Computed values

We ran DFT-LDA on TiNi2Cu [I-4m2] and found that its volume is 11.3 Å³ per atom. We ran r2SCAN+rVV10 on GeSe [I4/m] and found that its volume is 27.9 Å³ per atom. Experiment gives GeSe (Pnma) a volume of 22.91 Å³/atom (diffraction). When Cs₂TlGaCl₆ [Fm3̄m] is calculated with evGW0@r2SCAN, the theoretical smallest direct gap is 5.659 eV. We ran r2SCAN meta-GGA on Ni₂AuIn₂ [P3m1] and found that its lattice constant a is 4.303 Å, its lattice constant c is 5.253 Å, its density is 10.72 g/cm³ and its mean distance to the nearest neighbour is 2.573 Å. We ran TPSS on Sc₂InYN₄ [Cmmm] (remark: doubtful) and found that its hole mass (harmonic mean over directions) is 0.439 m_e. When MgScNO [P4/mmm] (+2.4% uniaxial strain along [001], other dimensions held) is calculated with HSE06 hybrid DFT, the theoretical band gap is 1.99 eV. When NbIrNiZn [I4̄m2] is calculated with r2SCAN meta-GGA, the volume is 13.9 Å³ per atom. We ran HSE06 hybrid DFT on hexagonal gadolinium oxide (+2.25% shear deformation between [11̄00] and [0001]) (remark: doubtful: the k-points may have missed a band edge, or a crossing of bands) and found that its theoretical band gap is 5.49 eV. As measured, unstrained Gd2O3 (cubic, Ia-3) has a band gap of 5.4 eV. We ran r2SCAN+SOC on Ag₇Sn [Fm3̄m] ((111) in-plane biaxial strain of +1%) and found that its density of states within about 0.2 eV of the Fermi level is 0.246 states/eV per atom, its energy relative to the unstrained cell is 1.911 meV/atom and its mean in-plane stress, positive in tension is 1.660 GPa. When Cu3Au-type MnPt₃ is calculated with GGA-PBEsol, the lattice constant a is 3.873 Å, the density is 18.30 g/cm³, the mean distance to the nearest neighbour is 2.739 Å and the mean distance from Mn to its 12 nearest neighbours is 2.739 Å. Experimentally, it has a = 3.89 Å. We ran PBEsol+D3(BJ) on NaZnAs [P6̄m2] (remark: doubtful: the gap is so narrow that the bands may be crossed or inverted) and found that its theoretical band gap is 0.14 eV. We ran HSE06 hybrid DFT on Ag7Al [Fm-3m] (remark: doubtful: it includes the strain energy of another functional's geometry) and found that its formation energy is -0.03 eV per atom.